Calculated properties

Q: What does HSE give for Nb2CrRu (space group P4/mmm)?
A: The density of states within about 0.2 eV of the Fermi level is 0.252 states/eV per atom and the mean Fermi velocity is 6.033 10⁵ m/s.

Q: What does DFT-LDA give for TiB (space group Pnma)?
A: The density of states within about 0.2 eV of the Fermi level is 0.522 states/eV per atom.

Task: estimate the HISS+SOC result for a (10-10) film of Nb2RuAl3 (about 13 Å thick (on the ordered crystal's own axes), with Si for the outermost Al).
Answer: density of states within about 0.2 eV of the Fermi level 0.429 states/eV per atom

Q: What does r2SCAN+SOC give for the MgCuSb (10-10) surface (space group P63mc) (11.2 Å thick film)?
A: The density of states within about 0.2 eV of the Fermi level is 0.164 states/eV per atom.

Task: estimate the HSE result for the (100) face of IrB (iridium monoboride) (space group Cmcm) (4.0 Å thick film).
Answer: density of states within about 0.2 eV of the Fermi level 0.358 states/eV per atom

Q: What does HSE give for the YNbN2 (11-20) surface (space group P63/mmc) (4.7 Å thick film)?
A: The density of states within about 0.2 eV of the Fermi level is 0.280 states/eV per atom.

Task: estimate the GGA-PBEsol result for the Sc2RuNi (110) surface (space group P4/mmm) (9.0 Å thick film).
Answer: density of states within about 0.2 eV of the Fermi level 0.768 states/eV per atom

Q: What does HSEsol+SOC give for the HfRhPtIn (100) surface (space group I-4m2) (6.3 Å thick film)?
A: The density of states within about 0.2 eV of the Fermi level is 0.624 states/eV per atom.

Q: What does rev-vdW-DF2 give for the (10-10) surface of La2Ir (space group P-3m1) (3.6 Å film)?
A: The density of states within about 0.2 eV of the Fermi level is 1.831 states/eV per atom.

Task: estimate the GGA-PBEsol result for PdCu (space group R-3m).
Answer: density of states within about 0.2 eV of the Fermi level 0.479 states/eV per atom and mean Fermi velocity 6.292 10⁵ m/s

Q: What does HSE03 give for PuNiC2 (space group Amm2)?
A: The density of states within about 0.2 eV of the Fermi level is 0.297 states/eV per atom, the spin polarisation near the Fermi level is 29.22 % and the largest spin moment on one atom is 4.550 μB.

Task: estimate the r²SCAN result for the RuIr2NiAl4 (110) surface (space group P4mm) (6.3 Å thick film).
Answer: density of states within about 0.2 eV of the Fermi level 0.490 states/eV per atom

Q: What does r²SCAN give for the LaNiCuAl2 (100) surface (space group P4/nmm) (4.2 Å thick film) (remark: doubtful)?
A: The density of states within about 0.2 eV of the Fermi level is 0.769 states/eV per atom.

Q: What does HSE give for the La3RhPt2In3 (10-10) surface (space group P-62m) (19.9 Å thick film)?
A: The density of states within about 0.2 eV of the Fermi level is 0.555 states/eV per atom.

Q: What does r2SCAN+SOC give for the Ba2Zn2Al (010) surface (space group C2/m) (4.9 Å thick film)?
A: The density of states within about 0.2 eV of the Fermi level is 0.765 states/eV per atom.

In the lab, NdPt (Cmcm) shows an ordered moment of 2.34 μB (polycrystal, for Nd, 4.2 K, neutron diffraction).
Q: What does r2SCAN+SOC give for NdPt (space group Cmcm)?
A: The density of states within about 0.2 eV of the Fermi level is 0.874 states/eV per atom, the largest spin moment on one atom is 2.806 μB and the largest orbital moment on one atom, in size is 0.606 μB.

Q: What does SOGGA give for the Co2CuAl3 (110) surface (space group P4/mmm) (4.0 Å thick film)?
A: The density of states within about 0.2 eV of the Fermi level is 0.764 states/eV per atom and the largest spin moment on one atom is 0.733 μB.

Q: What does r2SCAN+SOC give for the (100) surface of MoPd2 (space group Cmcm) (12.3 Å film)?
A: The density of states within about 0.2 eV of the Fermi level is 0.934 states/eV per atom.

Q: What does GGA-PBEsol give for Cr2Mn3Al (space group P4/mmm)?
A: The density of states within about 0.2 eV of the Fermi level is 0.701 states/eV per atom, the shear modulus (Hill average) is 137.7 GPa, the Young's modulus (Hill average) is 349.4 GPa, the elastic constant C11 is 465.2 GPa, the elastic constant C12 is 160.9 GPa and the elastic constant C13 is 149.5 GPa.

Q: What does BEEF-vdW give for TiVS3 (space group P21/m)?
A: The density of states within about 0.2 eV of the Fermi level is 0.608 states/eV per atom.

Task: estimate the SOGGA result for RhCo3Pt2 (space group P-3m1).
Answer: density of states within about 0.2 eV of the Fermi level 1.198 states/eV per atom, spin polarisation near the Fermi level -53.97 % and largest spin moment on one atom 1.918 μB

Q: What does r²SCAN give for the Y2Pt2In3 (001) surface (space group C2/m) (20.3 Å thick film)?
A: The density of states within about 0.2 eV of the Fermi level is 0.598 states/eV per atom.

Task: estimate the DFT-LDA result for the AgAl5 (10-10) surface (space group P-3m1) (12.4 Å thick film).
Answer: density of states within about 0.2 eV of the Fermi level 0.387 states/eV per atom

Q: What does BEEF-vdW give for the Fe5AlSi4 (110) surface (space group P4/mmm) (7.8 Å thick film)?
A: The density of states within about 0.2 eV of the Fermi level is 0.911 states/eV per atom.